First-principles data

Within DFT (PBEsol), F$_6$Li$_2$Pt (space group P4$_2$/mnm) is found to have a static dielectric constant of 6.
Al$_5$CoCu (space group Cm) (-1.2% uniaxial strain parallel to [010]) was studied in r2SCAN meta-GGA, where its density of states within about 0.2 eV of the Fermi level equals 0.322 states/eV per atom, its energy relative to the unstrained cell equals 1.555 meV/atom and its uniaxial stress, positive in tension equals -2.844 GPa.
Mg4Zn3O7 (space group R-3m) (R-3m order with 29% unlike pairs) was studied in DFT (PBE), where its calculated band gap equals 2.2 eV.
Within PET-OMat-S (machine-learned potential), Al$_4$CuRu (space group P4/nmm) is found to have a volume of 17 Å³/atom.
Within DFT (PBEsol), CaF$_2$ (space group P4$_2$/mnm) (under 2.5 GPa) (remark: without LO-TO splitting) is found to have a highest zone-center phonon of 451 cm-1. When CaF2 (fluorite, Fm-3m) at ambient pressure is measured, the highest zone-centre phonon is 323 cm⁻¹ (single crystal, 300 K, Raman spectroscopy).
Within PBE+D3(BJ), Se$_8$Sn$_3$Ti (space group P$\bar{3}$m1) (-1% uniaxial strain parallel to [1$\bar{1}$00]) is found to have a volume of 24 Å³/atom.
ilmenite-type MgGeO3 (space group R-3) (at 2.5 GPa) was studied in PBE+D3, where its hole mass (harmonic mean over directions) equals 2.055 m_e.
Within DFT (PBEsol), NiRu$_3$Y$_2$ (space group R$\bar{3}$m) (biaxially strained by +1% in the (11$\bar{2}$0) plane) is found to have a strain normal to the (11-20) plane of -1.076 %.